{"formula": "CsCl-type ruthenium aluminide", "xc": "PBEsol", "bulk modulus [GPa]": 221, "experiment": "bulk modulus 208 GPa (polycrystal, experimental column of Table 8)"}
{"formula": "SrRu2Ge2", "sg": "I4/mmm", "xc": "r2SCAN", "bulk modulus [GPa]": 83}
{"formula": "KFeSi3O8", "sg": "P-1", "xc": "r²SCAN+U", "bulk modulus [GPa]": 57}
{"formula": "cubic Zn7Si3O12Te", "sg": "P-43n, no. 218", "xc": "r2SCAN", "bulk modulus [GPa]": 113}
{"formula": "orthorhombic lead(II) oxide", "sg": "Ibam, no. 72", "xc": "r²SCAN+rVV10", "bulk modulus [GPa]": 29, "experiment": "PbO (massicot, Pbcm): bulk modulus 23 GPa (compression)"}
{"formula": "cubic NaY3GeS3", "sg": "I4_132, no. 214", "xc": "r2SCAN", "bulk modulus [GPa]": 66}
{"formula": "AgCuZnSnSe4", "sg": "I-4", "xc": "r²SCAN+rVV10", "bulk modulus [GPa]": 62}
{"formula": "SrPb2S3", "sg": "C2/m", "xc": "r²SCAN+rVV10", "bulk modulus [GPa]": 59}
{"formula": "La3SnN", "sg": "R-3m", "xc": "PBEsol", "bulk modulus [GPa]": 61}
{"formula": "Mo13Sb2", "sg": "I4/mmm", "xc": "r2SCAN", "bulk modulus [GPa]": 131}
{"formula": "rhombohedral Pt8Pb", "sg": "R-3m, no. 166", "xc": "r2SCAN", "bulk modulus [GPa]": 224}
{"formula": "orthorhombic Sr7Cu16HgO24", "sg": "Pmm2, no. 25", "xc": "r²SCAN+U", "bulk modulus [GPa]": 101}
{"formula": "tetragonal RbZn4As3", "sg": "P4/mmm, no. 123", "xc": "r²SCAN+rVV10", "bulk modulus [GPa]": 41}
{"formula": "Nd3ZnAlO7", "sg": "P63", "xc": "r2SCAN", "bulk modulus [GPa]": 134}
{"formula": "Fe2CoAl8", "sg": "C2/m", "xc": "r2SCAN", "bulk modulus [GPa]": 109}
{"formula": "monoclinic Na2Ta5N8", "sg": "P2/c, no. 13", "xc": "r2SCAN", "bulk modulus [GPa]": 175}
{"formula": "monoclinic CdBeSeS", "sg": "Cc, no. 9", "xc": "r²SCAN+rVV10", "bulk modulus [GPa]": 72}
{"formula": "rhombohedral MgMoN2", "sg": "R3m, no. 160", "xc": "r2SCAN", "bulk modulus [GPa]": 263}
{"formula": "Mg2ZrTiN4", "sg": "P2/m", "xc": "r²SCAN+rVV10", "bulk modulus [GPa]": 205}
{"formula": "monoclinic Li8Th3ZrTe12", "sg": "P2, no. 3", "xc": "r2SCAN", "bulk modulus [GPa]": 25}
{"formula": "triclinic BaNiAs2O7", "sg": "P-1, no. 2", "xc": "r²SCAN+U", "bulk modulus [GPa]": 53}
{"formula": "cubic PaNi5", "sg": "F-43m, no. 216", "xc": "r2SCAN", "bulk modulus [GPa]": 194}
{"formula": "hexagonal PbZr3O2", "sg": "P6_3/mmc, no. 194", "xc": "r2SCAN", "bulk modulus [GPa]": 143}
{"formula": "tetragonal SrLa3Sb2", "sg": "P4/nmm, no. 129", "xc": "r²SCAN+rVV10", "bulk modulus [GPa]": 46}
{"formula": "orthorhombic RaIrGa4", "sg": "Pmma, no. 51", "xc": "r2SCAN", "bulk modulus [GPa]": 60}
{"formula": "orthorhombic ScFeSi2", "sg": "Pbam, no. 55", "xc": "r2SCAN", "bulk modulus [GPa]": 124}
{"formula": "Ti4Nb4Re4Hg3", "sg": "I4/mmm", "xc": "r2SCAN", "bulk modulus [GPa]": 171}
{"formula": "tetragonal ZrTa4As", "sg": "P4/nmm, no. 129", "xc": "PBEsol", "bulk modulus [GPa]": 150}
{"formula": "orthorhombic Y4Ga2SiSb", "sg": "Cmcm, no. 63", "xc": "r2SCAN", "bulk modulus [GPa]": 71}
{"formula": "monoclinic Sc2Zr2GeS8", "sg": "C2/m, no. 12", "xc": "r2SCAN", "bulk modulus [GPa]": 42}
{"formula": "Sc4HfN5", "sg": "I4/mmm", "xc": "r2SCAN", "bulk modulus [GPa]": 227}
{"formula": "trigonal Zr5InB8Bi", "sg": "P3m1, no. 156", "xc": "r²SCAN+rVV10", "bulk modulus [GPa]": 130}